Computed values

* RbInNpCl6 [No. 102]: r2SCAN+rVV10 volume per atom 36.1 A^3/atom
* Ca2Au4Zn3Sn [No. 115]: DFT-r2SCAN volume per atom 20.9 A^3/atom
* potassium hexafluorostannate [No. 164]: DFT-r2SCAN volume per atom 15.2 A^3/atom
* KGdBeF6 [No. 11]: DFT-r2SCAN volume per atom 13.5 A^3/atom
* Sr2Cu12Zn5 [No. 166]: DFT-r2SCAN volume per atom 14.8 A^3/atom
* NaScCu2P2 [No. 164]: DFT-r2SCAN volume per atom 16.9 A^3/atom
* CsK2ScI6 [No. 146]: r2SCAN+rVV10 volume per atom 47.3 A^3/atom
* Cu2FeGeS4 [No. 82]: DFT-r2SCAN volume per atom 18.4 A^3/atom [measured: Cu2FeGeS4 (I-42m): volume = 18.63 Å³/atom (diffraction)]
* Cs2MnTiS4 [No. 70]: r2SCAN+rVV10 volume per atom 30.8 A^3/atom
* NaTmBr4 [No. 10]: r2SCAN+rVV10 volume per atom 30.7 A^3/atom
* KCuTeBr6 [C2]: r2SCAN+rVV10 volume per atom 32.9 A^3/atom